First-principles data

When the (11-20) face of MgZnSSe (space group No. 156) (t_film = 12.1 Å) is calculated with HSE06@PBE, the calculated Eg (direct) is 3.296 eV. We ran RPBE on the (11-20) surface of InAlO3 (space group R3c) (10.4 Å film) and found that its calculated Eg (direct) is 1.825 eV. We ran PBEsol+D3(BJ) on the (11-20) face of GaBSb2 (space group No. 160) (t_film = 8.0 Å) and found that its calculated Eg (direct) is 0.652 eV. When the (110) face of rock salt PbS (t_film = 8.3 Å) is calculated with DFT-HSE06, the calculated Eg (direct) is 1.988 eV. In the lab, bulk PbS (rocksalt, Fm-3m) shows a smallest direct gap of 0.41 eV (300 K). We ran HSE06@PBE on a (001)-cut slab of GeO2 (~7 Å thick) and found that its calculated Eg (direct) is 2.019 eV. We ran DFT-PBEsol on the (11-20) face of InGaP2 (space group No. 156) (t_film = 6.0 Å) and found that its calculated Eg (direct) is 1.349 eV. Experiment gives bulk Ga0.5In0.5P (alloy, F-43m) a band gap of 1.9 eV (298 K, direct, random alloy (disordered Ga/In)). When the (11-20) face of CdZnSe2 (space group No. 160) (t_film = 4.1 Å) is calculated with DFT-PBEsol, the calculated Eg (direct) is 2.111 eV. As measured, bulk CdZnSe2 (alloy, F-43m) has a band gap of 2.1 eV (experimental value quoted from Adachi's 2009 compilation). We ran HSEsol on the (0001) surface of Mg2Pt3O8 (space group R-3m) (14.5 Å film) and found that its calculated Eg (direct) is 2.992 eV. When the (001) face of Mg5Zn2O7 (space group No. 12) (t_film = 13.2 Å) is calculated with HSE06@PBE, the calculated Eg (direct) is 4.388 eV. When a (11-20)-cut slab of CdSiAs2 (film thickness ~8 Å, plane indexed on the ordered lattice, P replacing the outermost As atoms) is calculated with DFT-PBE, the calculated Eg (direct) is 0.555 eV. When the (11-20) face of Al2NP (space group No. 156) (t_film = 3.5 Å) is calculated with HSEsol, the calculated Eg (direct) is 3.670 eV. When a nanosheet of PAsO4 (space group No. 62) (number of layers: 2) is calculated with DFT (LDA), the calculated Eg (direct) is 3.971 eV. When the (010) face of SnGeO4 (space group No. 65) (t_film = 6.6 Å) is calculated with DFT-PBE, the calculated Eg (direct) is 1.285 eV. When a sheet of Hf3ZrS5Se3 (space group Pm) (2 layers) is calculated with DFT (LDA), the calculated Eg (direct) is 0.655 eV. We ran DFT-PBEsol on the (010) surface of Al4PAs3 (space group Cm) (7.9 Å film) and found that its calculated Eg (direct) is 1.640 eV. We ran HSE06@PBE on In2SeS (space group P63mc) and found that its calculated Eg (direct) is 1.250 eV.